Na3As-type trisodium antimonide, P = 6 GPa by PBE+D3(BJ) → cell volume per atom 23 Å³/atom [expt.: Na3Sb (P63/mmc) at ambient pressure: volume = 29.48 Å³/atom (diffraction)]
TiPtS2Se2, sheet by DFT-PBEsol → calculated Eg^dir 0.156 eV
NiCu [P-6m2] by DFT-PBE (remark: doubtful) → density of electronic states g(E) within roughly 0.2 eV on either side of the Fermi level 1.246 states/eV per atom
sodium monosulfide (Na2S) [Pnma] by DFT-PBE → formation enthalpy -1.0 eV atom⁻¹ [expt.: Na2S (Fm-3m): formation enthalpy = -365 kJ/mol (298 K, thermochemical tables)]
Ni3Pd3CoMn [P-4m2], +2% axial strain along [001] at fixed cross-section by DFT-PBEsol → density of electronic states g(E) within roughly 0.2 eV on either side of the Fermi level 1.095 states/eV per atom, spin polarization ratio near the Fermi energy -69.00 %, largest local magnetic moment (spin contribution) 3.721 μ_B, E(ε) − E(0) 4.062 meV per atom, uniaxial stress σ (positive in tension) 5.124 GPa
Cd2Ti [P6_3/mmc], in the TiZn2 lattice by DFT-PBE → mean NN distance 2.634 angstrom, Cd-site bond distance averaged over the first neighbor shell 2.716 angstrom
CuAu-ordered Ga0.5Al0.5N [P-4m2], (110) biaxial strain, ε = -1% by SevenNet-l3i5 (machine-learned potential) → cell volume per atom 11 Å³/atom
As4Se4BrClI2, isolated sheet by HSEsol (remark: doubtful: the k-points may have missed a band edge, or a crossing of bands) → calculated E_gap 1.9 eV
MnSr2O3Cl [P4/nmm], AFM, alternating (100) planes by rSCAN (remark: doubtful) → density of electronic states g(E) within roughly 0.4 eV on either side of the Fermi level 0.145 states/eV per atom
Ga3InTe2Se2 [P3m1] by PBE+D3(BJ) → electron effective mass 0.09 m₀
SnGe3 [P-3m1] by PET-OMAD-S (machine-learned potential) → cell volume per atom 26 Å³/atom
BiBa2NbO6 [P4/mmm] by SevenNet-l3i5 (machine-learned potential) → bulk modulus B 106 GPa
ZrGeO4 [P21] by DFT-PBEsol → electron effective mass 0.55 m₀
W2MoS6 [P3m1], +3% biaxial strain in the (0001) plane by r²SCAN+D3(BJ) → ε⊥ (normal to the (0001) plane) -1.521 %
Al2LuLaO6 [R32] by DFT-PBEsol → formation enthalpy -3.4 eV atom⁻¹
platinum (Pt), (111) biaxial strain, ε = +2.4% by LAK → cell volume per atom 16 Å³/atom [expt.: unstrained Pt (Fm-3m): volume = 15.08 Å³/atom (diffraction)]
PtCuAl2 [P-3m1] by EAM (force field) → lowest zone-center optical phonon frequency (negative if imaginary) 108.6 cm⁻¹
polar orthorhombic zirconium(IV) oxide, (001) biaxial strain, ε = -1% by DFT-PBE → calculated Eg^dir 3.844 eV [expt.: unstrained ZrO2 (monoclinic, P21/c): smallest direct gap = 5.3 eV (electron energy loss spectroscopy)]
wurtzite indium monophosphide by DFT-PBEsol (remark: without LO-TO splitting) → ω_max(Γ) 326 cm⁻¹ [expt.: InP (zincblende, F-43m): highest zone-centre phonon = 308.2 cm⁻¹ (4.2 K, quoted from earlier work)]
MoWTa2S8 [Pmm2], -3% biaxial strain in (010), no Poisson relaxation by r²SCAN+D3(BJ) → mean NN distance 2.402 angstrom, smallest first-neighbour distance of sulfur 2.396 angstrom, maximum first-shell bond length around sulfur 2.437 angstrom
ordered Sc0.5Al0.5N [I-42d] by DFT (r2SCAN) → formation enthalpy -1.7 eV atom⁻¹
tungsten mononitride (WN) [P-6m2], in the TaN lattice by CHGNet 0.3.0 (machine-learned potential) → GH 49.13 GPa, Hill Young's modulus EH 136.7 GPa, second-order elastic constant C11 261.3 GPa, second-order elastic constant C12 169.8 GPa, second-order elastic constant C13 175.0 GPa, second-order elastic constant C33 333.9 GPa [expt.: unstrained WN (phase not stated): Young's modulus = 390 GPa (single crystal)]
HfGe2SiO8 [Pm], in the HfSn2SiO8 lattice by DFT-PBEsol → mh* (harmonic average over directions) 1.683 m₀
La2Ga2P2SbAs [Pmm2] by SevenNet-0 (machine-learned potential) → lowest zone-center optical phonon frequency (negative if imaginary) -47.33 cm⁻¹
ordered CoGe0.25Si0.75 [P2_1], P = 10 GPa by DFT-PBE → cell volume per atom 11 Å³/atom
ordered Hf0.5Ti0.5O2 [I4_1md], +2.25% biaxial strain in (001), no Poisson relaxation by DFT (LDA) → mh* (harmonic average over directions) 2.767 m₀, E(ε) − E(0) 16.72 meV per atom, average in-plane stress (tensile positive) 10.02 GPa
ScYLa2O6 [P3m1] by WC → mh* (harmonic average over directions) 3.633 m₀
ordered Mg0.5Zn0.5O [R3m] by WC → calculated E_gap 1.6 eV [expt.: Mg0.5Zn0.5O (alloy): band gap = 4.5 eV (film)]
ordered Sn0.5Si0.5O2 [C2] by DFT-PBEsol → calculated E_gap 2.8 eV
SnSiC2 [Pmm2] by DFT-PBEsol → cell volume per atom 14 Å³/atom
Si7C3Ge4 [R3m], (0001) biaxial strain, ε = -2% by DFT (LDA) → density of electronic states g(E) within roughly 0.4 eV on either side of the Fermi level 0.166 states/eV per atom
SiGe [Cm], +1% biaxial strain in the (001) plane by GFN1-xTB (tight binding) (remark: doubtful: the gap is so narrow that the bands may be inverted) → mh* (harmonic average over directions) 0.183 m₀